| formula | symmetry | system | experiment | method | result |
|---|---|---|---|---|---|
| Heusler MgNi2In | Fm-3m | - | - | GGA-PBEsol | K0 123 GPa |
| Fe3Al2Si4 | Cmcm | (110) surface, no spin | - | r²SCAN | vacuum work function 4.68 eV |
| Mg₂BaSb₂ | P3̄m1, trigonal | - | - | HSE | computed smallest direct gap 2.11 eV |
| HfSbTe | Immm, orthorhombic | - | - | HSE | mass per unit volume 9.43 g cm⁻³; formation energy ΔEcp relative to the most competing phases -18 meV/atom |
| Zr3Cr2Ga6 | Pmmn | (100) surface | - | GGA-PBEsol | E_surf 1.90 J m⁻² |
| Cr₅B₂P | I4/mcm, tetragonal | - | - | r²SCAN | E_form -0.35 eV per atom |
| Ir₃Fe₁₃ | Pm3̄m, cubic | - | - | r²SCAN | E_form -0.13 eV per atom |
| MnNiBi₂O₆ | P2₁/c, monoclinic | - | - | PBEsol+DMFT at 600 K | magnetic-ion contribution to the states at the poorer edge of the DMFT gap (0 if there is no gap or a wide band sets it) 40 % |
| BaCa2N2 | P-3m1 | - | - | r2SCAN+rVV10 | computed band-gap energy 1.36 eV |
| V₃Mg₃CuNaO₁₂ | C2/c, monoclinic | - | - | r2SCAN+U | mass per unit volume 3.51 g cm⁻³ |
| P₄ON₆ | Pnnm, orthorhombic | - | - | HSE | computed smallest direct gap 6.36 eV; mass per unit volume 2.60 g cm⁻³; formation energy ΔEcp relative to the most competing phases -7 meV/atom |
| ScAlCO | R-3m | - | volume 11.55 Å³/atom (293 K, diffraction) | AFQMC on the volume (with the RPA's size correction) | bulk modulus from auxiliary-field quantum Monte Carlo 183.4 GPa; V_AFQMC 11.63 Å3/atom; relative AFQMC correction to the equilibrium volume 0.3 % |
| dolomite-type SrSn(BO3)2 | R-3 | - | - | HSE | computed smallest direct gap 6.29 eV; computed band gap with SOC 5.76 eV |
| Pb₃CaTe₄ | Cmmm, orthorhombic | - | - | r2SCAN+rVV10 | E_form -0.83 eV per atom |
| SC16 GaAs | Pa-3 | - | GaAs (F-43m): formation enthalpy -71 kJ/mol (298 K) | r²SCAN | E_form -0.29 eV per atom |
| AuRb₃Ge₄ | Pmmn, orthorhombic | start: r²SCAN | - | GW (G0W0@r2SCAN) | computed band-gap energy 1.62 eV |
| NbNaS₆ | Cc, monoclinic | - | - | HSE06, with r2SCAN's spin-orbit correction | computed cell absorber Eg 2.47 eV |
| GaAgTe₂ | I4̄2d, tetragonal | - | formation enthalpy -140.2 kJ/mol | HSE06+D3 | E_form -0.31 eV per atom |
| Al₃FeSc₄(321) slab | Im3̄m, cubic | - | - | r²SCAN | E_surf 1.57 J m⁻² |
| V₄Mn₃CaO₁₂ | C2/m, monoclinic | - | - | r2SCAN+U | mass per unit volume 4.91 g cm⁻³; formation energy ΔEcp relative to the most competing phases 25 meV/atom; D(EF) 0.05 per eV per atom |
| Ti₅Sb(001) slab | C2/m, monoclinic | - | - | r²SCAN | vacuum work function 3.79 eV |
| BiMg₃Sb | P3m1, trigonal | - | - | r²SCAN | mass per unit volume 4.96 g cm⁻³; formation energy ΔEcp relative to the most competing phases 16 meV/atom; cohesion energy 2.40 eV per atom |
| Al₃Mn₄V₂(101̄3) slab | P3̄m1, trigonal | - | - | r²SCAN | E_surf 1.87 J m⁻² |
| IrFeO₄ | Cmmm, orthorhombic | - | - | r2SCAN+U | E_form -1.26 eV per atom |